Computed values

otavite (cadmium carbonate) (R-3c, no. 167) was studied in r2SCANh, where its bulk elastic modulus equals 109 GPa. Experiment gives it a bulk modulus of 98 GPa (powder, 295 K, X-ray P-V data to 7.3 GPa). Within LAK, bcc molybdenum is found to have a bulk elastic modulus of 249 GPa. Experimentally, Mo (Im-3m) has a bulk modulus of 272 GPa. calcite (calcium carbonate) was studied in revPBE, where its bulk elastic modulus equals 66 GPa. In the lab, it shows a bulk modulus of 73.3 GPa (295 K, Voigt-Reuss-Hill average of measured elastic constants). cubic sodium sulphide was studied in DFT-LDA, where its bulk elastic modulus equals 34 GPa. Measurements on it find a bulk modulus of 49.4 GPa (antifluorite, isothermal, literature value used as model input). orthorhombic CaZrO3 (Pnma) was studied in B3LYP, where its bulk elastic modulus equals 158 GPa. Experimentally, it has a bulk modulus of 154 GPa. Within HSEsol, pentatitanium trisilicide (Ti5Si3) (P6_3/mcm, no. 193) is found to have a bulk elastic modulus of 165 GPa. In the lab, Ti5Si3 (P63/mcm) shows a bulk modulus of 140 GPa (single crystal, Hill average of elastic constants measured by resonance). Within MS2, matlockite-type strontium chlorofluoride (P4/nmm, no. 129) is found to have a bulk elastic modulus of 55 GPa. Experimentally, it has a bulk modulus of 61 GPa. Within r2SCAN+D4, defect stannite HgIn2Te4 is found to have a bulk elastic modulus of 29 GPa. In experiments on it, the bulk modulus is 29.9 GPa (defect stannite, single crystal, ultrasonic pulse superposition). Within B3LYP, bixbyite yttria is found to have a bulk elastic modulus of 143 GPa. In experiments on Y2O3 (Ia-3), the bulk modulus is 145 GPa. Within AFQMC, under hydrostatic pressure, fluorite thoria (structure relaxed at the r²SCAN level) (remark: in a supercell of 6 atoms, carried to the infinite crystal by the RPA) is found to have a bulk elastic modulus of 196 GPa. In experiments on ThO2 (Fm-3m), the bulk modulus is 193 GPa (fluorite). C15 HfV2 was studied in PBE0, where its bulk elastic modulus equals 124 GPa. Measurements on it find a bulk modulus of 117 GPa (sound velocity). α-lithium iridate was studied in HSE06 hybrid DFT, where its bulk elastic modulus equals 100 GPa. In experiments on it, the bulk modulus is 106 GPa (single crystal, synchrotron single-crystal XRD to 3.8 GPa). corundum-type titanium sesquioxide (R-3c, no. 167) was studied in vdW-DF3-opt2, where its bulk elastic modulus equals 226 GPa. Measurements on it find a bulk modulus of 207.6 GPa (adiabatic). Within MS2, face-centered cubic palladium is found to have a bulk elastic modulus of 202 GPa. As measured, it has a bulk modulus of 193 GPa (fcc, 298 K, from elastic constants). Within PBE+U, Reuss's bound, as under hydrostatic pressure, szomolnokite (FeSO4·H2O) (C2/c) is found to have a bulk elastic modulus of 42 GPa. When it is measured, the bulk modulus is 45.2 GPa (high-pressure XRD). CeRhIn5 (P4/mmm) was studied in vdW-DF2, where its bulk elastic modulus equals 46 GPa. When it is measured, the bulk modulus is 78.4 GPa (tetragonal HoCoGa5 type, powder, 295 K, high-pressure x-ray diffraction). zinc-blende InSb (F-43m) was studied in r2SCAN meta-GGA, where its bulk elastic modulus equals 43 GPa. In the lab, it shows a bulk modulus of 47.4 GPa (zincblende). Within HSE06+D3, fluorite-type AuIn2 is found to have a bulk elastic modulus of 84 GPa. Within vdW-DF3-opt2, tetragonal zircon BVO is found to have a bulk elastic modulus of 119 GPa. When BiVO4 (C2/c) is measured, the bulk modulus is 150 GPa. Within PBE+D3, face-centered cubic rhodium metal is found to have a bulk elastic modulus of 283 GPa. Measurements on Rh (Fm-3m) find a bulk modulus of 269 GPa. wurtzite ZnO (P63mc) was studied in SCAN, where its bulk elastic modulus equals 155 GPa. As measured, ZnO (P63mc) has a bulk modulus of 143.6 GPa (ultrasonics). Within SCAN, wulfenite (lead(II) molybdate) (I4_1/a, no. 88) is found to have a bulk elastic modulus of 70 GPa. Experiment gives it a bulk modulus of 72.4 GPa (wulfenite, single crystal, 298 K, adiabatic). Bi2 Ge3 O9 (P6_3/m, no. 176) was studied in DFT-LDA, where its bulk elastic modulus equals 61 GPa. RuB2-type osmium diboride was studied in DFT-LDA, where its bulk elastic modulus equals 342 GPa. Experimentally, it has a bulk modulus of 365 GPa.